Formula & Space group & Case & Theory & Remark & ω_max(Γ) [cm^-1] & measured \\
\hline
Fr2CsH3 & I4/mmm, no. 139 & - & LDA+SOC & without LO-TO splitting & 622 & - \\
Ta2Si & P-3m1 & - & LDA & without LO-TO splitting & 428 & - \\
CrSnS2 & R-3m, no. 166 & - & r²SCAN & not the ground state; without LO-TO splitting & 341 & - \\
Sc2ZnAl3 & R-3m & +1.5% biaxial strain in the (0001) plane & GGA-PBEsol & without LO-TO splitting & 426 & - \\
BaAg2Pb2 & I4/mmm, no. 139 & - & HSE & without LO-TO splitting & 120 & - \\
Ir4PdPt3 & I4/mmm, no. 139 & on the lattice of Co4PdPt3 & r²SCAN & without LO-TO splitting & 275 & - \\
RbK2ReO4 & I-4, no. 82 & +1.6% biaxial strain in the (001) plane & HSE & without LO-TO splitting & 876 & - \\
Ge2BiGaTe5 & Cm, no. 8 & - & r²SCAN & without LO-TO splitting & 208 & - \\
Ga3AlN3Sb & Cm, no. 8 & +2.4% biaxial strain in the (001) plane, other dimensions held & PET-OMat-S (machine-learned potential) & without LO-TO splitting & 538 & - \\
ZrS2 & R-3m & - & vdW-DF-cx & without LO-TO splitting & 321 & ZrS2 (1T trigonal, P-3m1): highest zone-centre phonon 334 cm⁻¹ (300 K, micro-Raman spectroscopy) \\
AgLa2Y & P4/mmm & - & HSEsol & without LO-TO splitting & 143 & - \\
CaZnPH & R-3m, no. 166 & - & GGA-PBEsol & without LO-TO splitting & 1296 & - \\
NbVW & Imma, no. 74 & - & HSE & without LO-TO splitting & 399 & - \\
TaVIr2 & I-4m2, no. 119 & - & r²SCAN & without LO-TO splitting & 276 & - \\
Pb2CdSn3S6 & C2/m, no. 12 & - & PET-MAD-S 1.6 (machine-learned potential) & without LO-TO splitting & 258 & - \\
Li3PSe3S & Cm, no. 8 & - & r²SCAN & without LO-TO splitting & 512 & - \\